MgO2 [Pa-3, cubic] (biaxially strained by -1.5% in the (001) plane, cell otherwise fixed) was studied in MS-PBEl, where its E_strained − E_unstrained equals 5.142 meV atom⁻¹ and its avg. in-plane stress (+ = tension) equals -5.177 GPa.
Within r2SCAN+SOC, InAuAs2 [P2/m, monoclinic] is found to have a near-Fermi-level density of states (DOS, window half-width ≈ 0.2 eV) of 0.362 states/eV per atom.
Hf2ZrSeTe5 [P3m1, trigonal] (P = 4 GPa) was studied in r2SCAN+D3(BJ), where its near-Fermi-level density of states (DOS, window half-width ≈ 0.2 eV) equals 0.231 states/eV per atom.
Within DFT-LDA, Cd2HgZnSe3S [Pmm2, orthorhombic] ((001) in-plane biaxial strain of +1.2%) is found to have an E_strained − E_unstrained of 1.124 meV atom⁻¹ and an avg. in-plane stress (+ = tension) of 0.619 GPa.
Ge5Si3 [Pm, monoclinic] was studied in MACE-MPA-0 (machine-learned potential), where its lowest optical-branch frequency at the BZ center (negative for an imaginary mode) equals 77.69 1/cm.
YTi2Ru3 [P4/mmm] was studied in PET-OMat-S (machine-learned potential), where its lowest optical-branch frequency at the BZ center (negative for an imaginary mode) equals 85.70 1/cm.
TaNb3C2N2 [P-6m2, hexagonal] was studied in GGA-PBEsol, where its C33 equals 642.4 GPa, its C44 equals 129.0 GPa, its Poisson's ratio (Hill) equals 0.281, its polycrystalline longitudinal sound velocity equals 7.477 km/s, its shear sound speed (polycrystalline) equals 4.125 km/s and its elastic Debye temperature θ_D equals 621.3 K.
Experiment gives unstrained La2O3 (P-3m1) a highest zone-centre phonon of 408 cm⁻¹ (single crystal, Raman spectroscopy). Within r²SCAN, hexagonal La2O3 [P-3m1, trigonal] ((10-10) in-plane biaxial strain of +1.6%) (remark: without LO-TO splitting) is found to have a maximum zone-center phonon frequency (no LO-TO splitting) of 439 1/cm.
Within HSE, LiHgBiF6 [P3, trigonal] is found to have a calculated smallest direct gap of 5.495 eV.
Cu2CdGeTe4 [I-42m] (+1.6% uniaxial strain along [001]) was studied in PET-OMat-S+D3(BJ) (machine-learned potential), where its lowest optical-branch frequency at the BZ center (negative for an imaginary mode) equals 31.99 1/cm.
Sr2CrNbO6 [C2/m, monoclinic] was studied in WC (remark: not the ground state), where its net magnetization equals 0.30 μB/atom.
Within r²SCAN, CaCu4In [F-43m, cubic] is found to have an intrinsic resistivity at 300 K of 14.5 micro-ohm cm.
Within r2SCAN+SOC, WCu [P-1, triclinic] is found to have a formation energy from the elements of 0.43 eV per atom.
NbWC [P3m1, trigonal] was studied in DFT-LDA, where its formation energy from the elements equals -0.34 eV per atom.
Ca2PdCu [Fm-3m, cubic] was studied in r²SCAN, where its mass density equals 4.767 g/cm^3, its mean NN distance equals 3.047 Å, its a-axis lattice constant equals 7.037 Å and its avg. NN distance at the Cu site (8 neighbors) equals 3.047 Å.
Si3Ge3N8 [Cc, monoclinic] was studied in GGA-PBEsol, where its volume per atom equals 11.4 Å3/atom.